Simulation summary

crystal, space group, method, result, measured
GaCd7Mg23CuO32, #8, r2SCANh, computed bandgap 0.9 eV, -
BiPd, #194, r²SCAN, cell volume per atom 23 Å³/atom, volume 22.04 Å³/atom (diffraction)